Computed values

monoclinic Cd$_{3}$MgTe$_{3}$Se (No. 6) was studied in PET-MAD-S 1.6 (machine-learned potential), where its volume equals 33.2 Å³ per atom. Within HSE06+D3(BJ), trigonal Pt$_{2}$TiSe$_{6}$ (No. 164) (pressurized to 8 GPa) is found to have a volume of 18.1 Å³ per atom. Within DFT-r2SCAN, Ca2LaTaO6 (C2/m) is found to have a volume of 14.3 Å³ per atom. Within SCAN, trigonal BiKS$_{2}$ (No. 164) is found to have a volume of 27.3 Å³ per atom. In the lab, BiKS2 (R-3m) shows a volume of 27.18 Å³/atom (293 K, diffraction). Within DFT-PBEsol, trigonal In$_{2}$Sc$_{3}$GdN$_{6}$ (No. 156) is found to have a volume of 12.2 Å³ per atom. Within r²SCAN+D3(BJ)-ATM, Ag2LiRhH6 (P-3m1) is found to have a volume of 11.8 Å³ per atom. hexagonal Kr (No. 194) (pressurized to 3 GPa) was studied in r²SCAN+D3(BJ), where its volume equals 33.8 Å³ per atom. tetragonal Sn$_{2}$GaCuBa (No. 107) was studied in DFT-PBEsol, where its volume equals 23.9 Å³ per atom. Within DFT-PBEsol, Li3Ti3Ir3SnSi2 (Imm2) is found to have a volume of 13.7 Å³ per atom. Within DFT (LDA), monoclinic Ga$_{5}$P$_{3}$As$_{2}$ (No. 8) is found to have a volume of 20.8 Å³ per atom. orthorhombic GaIn$_{5}$As$_{4}$Sb$_{2}$ (No. 21) was studied in HISS, where its volume equals 28.9 Å³ per atom. orthorhombic GeSi$_{3}$ (No. 51) (+2% [100] uniaxial strain) was studied in DFT-PBEsol, where its volume equals 20.9 Å³ per atom. C49 ZrSi$_{2}$ (-3% [100] uniaxial strain) was studied in MS-B86bl, where its volume equals 16.5 Å³ per atom. Experimentally, unstrained ZrSi2 (Cmcm) has a volume of 16.79 Å³/atom (diffraction). BaSrC2O6 (Pm) was studied in vdW-DF3-opt2, where its volume equals 14.4 Å³ per atom. Within DFT-PBEsol, trigonal Ag$_{2}$LaSrSi$_{2}$ (No. 164) is found to have a volume of 23.5 Å³ per atom. cubic AlMgIrTi (No. 216) was studied in PET-MAD-S 1.6 (machine-learned potential), where its volume equals 15.2 Å³ per atom.